Computed values

## TaSiC2 [R3m], As substituting for C (next to 3 Si and 1 Ta), 1 in 14
DFT-PBEsol results
length of lattice vector a: 3.226 Å
lattice parameter c: 16.84 Å
mean dopant–neighbour distance over the 4 closest atoms: 2.374 Å
atomic volume change ΔΩ/Ω_0: 3.947 %

## SrSi2 [P4332]
DFT (r2SCAN) results
length of lattice vector a: 6.544 Å
experimental value: a = 6.535 Å (diffraction)

## CuTe2Cl, atomically thin sheet
DFT-PBE results
length of lattice vector a: 5.260 Å
b lattice parameter: 8.169 Å
average nearest-neighbour interatomic distance: 2.451 Å
out-of-plane distance between the outermost atoms: 2.765 Å
average distance from Cl to its 2 nearest neighbors: 2.332 Å

## nickel diarsenide [#225]
DFT-PBE results
length of lattice vector a: 5.866 Å
mass density: 6.864 g/cm³
average nearest-neighbour interatomic distance: 2.540 Å
shortest nearest-neighbor distance: 2.540 Å
experimental value: NiAs2 (rammelsbergite, Pnnm): density = 7.1 g/cm³

## ordered Hf0.75Ti0.25S2 [#10]
r²SCAN+D3(BJ) results
length of lattice vector a: 6.183 Å
b lattice parameter: 3.574 Å
lattice parameter c: 11.63 Å

## Al3NbTi2 [#164], Sn_Al (11-fold site), 1 out of 18
DFT-PBEsol results
length of lattice vector a: 4.525 Å
lattice parameter c: 5.500 Å
mean dopant–neighbour distance over the 11 closest atoms: 2.894 Å
atomic volume change ΔΩ/Ω_0: 0.984 %

## ordered In0.2Ga0.4Al0.4Sb [#160]
DFT-PBE results
length of lattice vector a: 4.460 Å
lattice parameter c: 54.64 Å

## Sn2HfSSe5 [#8]
PBE+D3(BJ) results
length of lattice vector a: 13.90 Å
b lattice parameter: 3.766 Å
lattice parameter c: 8.786 Å
mass density: 6.258 g/cm³
average nearest-neighbour interatomic distance: 2.657 Å
angle β between the conventional lattice vectors a and c: 103.5 °

## cubic zirconium(IV) carbide
DFT-PBEsol results
length of lattice vector a: 4.672 Å
experimental value: a = 4.7 Å (298 K, diffraction)

## B20 ruthenium monosilicide, Fe_Ru, 1 out of 32
DFT-PBE results
length of lattice vector a: 4.728 Å
mean dopant–neighbour distance over the 13 closest atoms: 2.668 Å
atomic volume change ΔΩ/Ω_0: -0.492 %

## kesterite copper zinc tin selenide, Si_Sn, 1 out of 4
DFT-PBEsol results
length of lattice vector a: 5.634 Å
lattice parameter c: 11.21 Å
mean dopant–neighbour distance over the 4 closest atoms: 2.342 Å
atomic volume change ΔΩ/Ω_0: -2.177 %

## B2 RhAl [#221], Cu_Al, 1 out of 16
DFT-PBE results
length of lattice vector a: 2.999 Å
mean dopant–neighbour distance over the 8 closest atoms: 2.629 Å
atomic volume change ΔΩ/Ω_0: -0.273 %

## ScGaN2 [R-3m]
DFT-PBEsol results
length of lattice vector a: 3.109 Å
lattice parameter c: 14.77 Å
mass density: 5.749 g/cm³
average nearest-neighbour interatomic distance: 2.163 Å
shortest nearest-neighbor distance: 2.150 Å

## Ca2Au2Pb [P4/mbm], As substituting for Pb, 1 in 6
DFT-PBEsol results
length of lattice vector a: 8.044 Å
lattice parameter c: 3.696 Å
mean dopant–neighbour distance over the 14 closest atoms: 3.385 Å
atomic volume change ΔΩ/Ω_0: -1.385 %

## arsenous iodide, Cd_As in a sheet, 1 out of 8
DFT-PBEsol results
length of lattice vector a: 7.069 Å
out-of-plane distance between the outermost atoms: 3.438 Å
mean dopant–neighbour distance over the 6 closest atoms: 2.940 Å
per-atom area change ΔA/A_0: -0.663 %

## CaIrO3 [Cmcm], Ta substituting for Ir, 1 in 6
DFT-PBEsol results
length of lattice vector a: 3.134 Å
b lattice parameter: 9.803 Å
lattice parameter c: 7.311 Å
mean dopant–neighbour distance over the 6 closest atoms: 1.995 Å
atomic volume change ΔΩ/Ω_0: 0.934 %